DFT results

Formula & Symmetry & Case & Method & E_f [eV/atom] & experiment \\
\hline
La3Te4 & I-43d & - & r²SCAN+D4 & -1.87 & - \\
skutterudite Ru4EuSb12 & - & - & revPBE & -0.28 & - \\
spinel Cr2ZnSe4 & - & - & RPBE & -0.57 & - \\
tetragonal scheelite BiVO4 & I41/a & - & revTPSS & -1.95 & - \\
B11 TiAu & P4/nmm & - & OFR2 & -0.47 & - \\
GaNb4S8 & F-43m & - & BLYP & -1.04 & - \\
YbNaS2 & R-3m & - & revPBE & -1.51 & - \\
rock salt ThC & Fm-3m & - & RPBE & -0.28 & formation enthalpy = -29.6 kcal/mol, or -0.642 eV/atom (298.15 K, combustion calorimetry) \\
CaC2-type CeC2 & - & - & revPBE+D3 & -0.12 & formation enthalpy = -97.1 kJ/mol (tetragonal, 298 K) \\
Ru2TiSi & Fm-3m & - & revPBE+D3 & -1.01 & - \\
rutile-type FeF2 & - & - & vdW-DF-cx & -1.90 & formation enthalpy = -711.3 kJ/mol (298 K) \\
KAsSe2 & Cc & - & MS2 & -0.67 & - \\
MnSO4 & Cmcm & - & SCAN & -1.73 & formation enthalpy = -1064 kJ/mol (298 K) \\
montebrasite (LiAlPO5H) & - & - & DFT (r2SCAN) & -2.56 & - \\
sursassite (Mn2Al3Si3O14H3) & - & - & RPBE & -2.14 & - \\
AlNb2C MAX phase & - & - & optB88-vdW & -0.56 & - \\
Ta2K3AsSe11 & Cc & - & PBE0 & -0.83 & - \\
2MC-Sb5O7I & - & - & MS2 & -1.21 & - \\
SbTeI & C2/m & - & MS2 & -0.22 & formation enthalpy = -55.9 kJ/mol (at 298 K, by electromotive force measurements) \\
CaB6 & Pm-3m & - & r²SCAN+D4 & -0.47 & formation enthalpy = -28.6 kcal/mol (298 K) \\
InCsCl3 & I4/m & - & r²SCAN+D3 & -1.79 & - \\
eitelite Na2MgC2O6 & - & - & PBE+D3 & -1.94 & - \\
Ta2NiS5 & Cmcm & - & r²SCANh & -1.10 & - \\
pyrophanite (MnTiO3) & R-3 & - & PBE+U & -2.90 & formation enthalpy = -1355.6 kJ/mol (298 K) \\
tetragonal TiBaO3 & P4mm & - & DFT (r2SCAN) & -3.42 & formation enthalpy = -1659.8 kJ/mol (298 K) \\
KBO2 & R-3c & on the r2SCAN structure & RPA & -2.52 & formation enthalpy = -981.6 kJ/mol (298.15 K) \\
tetragonal InTlTe2 & I4/mcm & - & B3LYP & -0.50 & - \\
NaTl-type InLi & - & - & PBE+D3 & -0.31 & - \\
ZnEuGeS4 & Fddd & - & DFT-PBE & -0.96 & - \\
chalcopyrite FeAgSe2 & - & - & RPBE & -0.18 & - \\
Re4Si7 & Cm & - & BEEF-vdW & -0.38 & - \\
NaBO2 & R-3c & - & rVV10 & -2.40 & formation enthalpy = -977 kJ/mol (298 K) \\